Calculated properties

Compound & Symmetry & Case & Functional & Atomic volume [A^3/atom] & expt. \\
\hline
Ag8AlAs7Se16 & P-1 & no spin & r2SCANh & 22.6 & - \\
chalcopyrite silver aluminium selenide & - & - & HSE06+D3 & 23.7 & volume 23.83 Å³/atom (diffraction) \\